Simulation summary

SrTeF6 (space group C2/m), (100) surface, 8.9 Å film / DFT-HSE06 / calculated E_g^dir 6.218 eV
Sr4Mg3Zn2 (space group C2/m) / PET-OMat-S (machine-learned potential) / heat of formation -0.11 eV per atom
Y2Si2O7 (space group P21/m), Sn substituting for Y, 1 in 8 / DFT-PBEsol / ΔE_sub 6.99 eV
SrSbS2I (space group P21/m) / TASK / direction-averaged hole mass m_h (harmonic mean) 0.762 m_0
V2FeNiSn2 (space group I-42d), neutral Ni vacancy, 24-atom cell, from the pure elements / DFT-HSE06 (remark: doubtful: it includes the strain energy of another functional's geometry) / defect formation energy 2.20 eV
Ba2SeTe (space group P4/mmm), (110) surface, 10.1 Å film / HISS+SOC / calculated E_g^dir 2.587 eV
BaIn4Sb2 (space group C2/m), (010) surface, film thickness 7.6 Å / DFT-HSE06 / vacuum work function 3.70 eV
CaPtGa2 (space group Cmcm), (010) surface, film thickness 10.1 Å / DFT-HSE06 / calculated energy gap 0.00 eV
TaCu4Zn5 (space group P4/mmm), Cu_Zn⁰ defect (site 1 of 3), vs. pure elements, 40 atoms/cell / DFT-PBEsol / defect formation energy 0.15 eV
Ti5V7 (space group P-3m1) / MEAM (force field) / elastic tensor component C44 57.09 GPa / Poisson's ratio from the Hill-averaged bulk and shear moduli 0.321 / longitudinal wave velocity of the polycrystalline aggregate 6.508 km s⁻¹ / aggregate shear-wave velocity V_S 3.342 km s⁻¹ / θ_D from the mean sound velocity 447.3 K
Zr5InPb3 (space group P63/mcm) / DFT-r2SCAN / mean density of states in a window of roughly ±0.4 eV centred on E_F 0.640 states/eV per atom
CuInTe2 (space group Pmn21), Cd substituting for Cu, 1 in 8 / DFT-HSE06 / calculated width of the largest electronic gap close to E_F 0.317 eV / calculated energy gap between occupied and unoccupied states 0.000 eV [experiment: undoped CuInTe2 (chalcopyrite, I-42d): band gap 0.95 eV (298 K)]
BaAu3Ge (space group C2/m), As_Ge defect, substituted fraction x = 1/6 / DFT-r2SCAN / ΔE_sub 0.03 eV
SrZrPd2 (space group P4/mmm) / MACE-MPA-0 (machine-learned potential) / V/N 22.4 A^3/atom
γ-TaNO, Na_Ta defect (next to 4 N and 2 O), substituted fraction x = 1/16 / r²SCANh (remark: doubtful: the cell isn't fully relaxed) / calculated width of the largest electronic gap close to E_F 2.158 eV / calculated energy gap between occupied and unoccupied states 2.158 eV [experiment: undoped TaNO (C2/m): band gap 2.03 eV (powder, optical)]
Ba4Mg3Ag (space group P4/mmm) / DFT-PBEsol / mean density of states in a window of roughly ±0.4 eV centred on E_F 0.951 states/eV per atom